Computed values

Cs2PbSnI6 in P4/m was studied in PET-OMat-S (machine-learned potential), where its formation enthalpy equals -1.12 eV/atom.
trigonal ordered HgS₀.₈₇₅Se₀.₁₂₅ in P3m1 was studied in DFT (PBEsol), where its formation enthalpy equals -0.17 eV/atom.
Within r2SCAN meta-GGA, trigonal AlGa₄InP₆ in P3m1 is found to have a formation enthalpy of -0.50 eV/atom.
Within r2SCAN meta-GGA, tetragonal Ba₃Hf₂O₉Zr in P4/mmm is found to have a formation enthalpy of -3.72 eV/atom.
InGaN2 in P4/mmm was studied in r2SCAN meta-GGA, where its formation enthalpy equals 0.08 eV/atom.
rocksalt rubidium hydride was studied in DFT (PBEsol), where its formation enthalpy equals -0.20 eV/atom. In experiments on it, the formation enthalpy is -52.3 kJ/mol, or -0.271 eV/atom (powder, tabulated standard enthalpy of formation).
Within DFT (PBE), tetragonal BCoCr₂ in I4̄ is found to have a formation enthalpy of -0.23 eV/atom.
orthorhombic AsO₄Ta in Cmmm was studied in DFT (PBE), where its formation enthalpy equals -1.93 eV/atom.
tetragonal O₆Sr₂TiZr in I4/m was studied in DFT (PBE), where its formation enthalpy equals -3.23 eV/atom.
Within PBE+D3(BJ), trigonal S₄Se₂Sn₃ in P3̄m1 is found to have a formation enthalpy of -0.46 eV/atom.
Within DFT (PBEsol), monoclinic Ge₆SSe₃Te₂ in C2/m is found to have a formation enthalpy of -0.18 eV/atom.
Within DFT (PBEsol), monoclinic InN₆Sc₂Y₃ in P2/m is found to have a formation enthalpy of -1.55 eV/atom.
tetragonal CrMn₂O₁₀Sr₅ in I4/mmm was studied in PBE+U, where its formation enthalpy equals -2.58 eV/atom.
cubic CoNi₂ in Fm3̄m was studied in optB86b-vdW (remark: doubtful: it includes the strain energy of another functional's geometry), where its formation enthalpy equals 0.53 eV/atom.
Within revPBE, stishovite (silica) in P4₂/mnm is found to have a formation enthalpy of -2.32 eV/atom. Experimentally, SiO2 (P42/mnm) has a formation enthalpy of -874.4 kJ/mol (stishovite, 298 K).
Within DFT-LDA, orthorhombic Co₆Mn in Cmcm (remark: doubtful: it includes the strain energy of another functional's geometry) is found to have a formation enthalpy of 0.22 eV/atom.